First-principles data

Within DD-r2SCANH, Mg3Sc2Si3O12 in I-42d is found to have a computed band gap of 8.59 eV.
Within r2SCAN+rVV10, CaNb2N4 (calcium niobium nitride) in Pc, no. 7 is found to have a computed band gap of 1.54 eV.
Co3In2S2 (cobalt indium sulfide) in R-3m, no. 166 was studied in r2SCAN meta-GGA, where its computed band gap equals 0.00 eV. Experimentally, it has a band gap of 0 eV (a metal, no gap).
RbLi3TiS4 (rubidium lithium titanium sulfide) in R3m, no. 160 was studied in an optimally tuned hybrid with spin-orbit coupling, where its computed band gap equals 5.22 eV.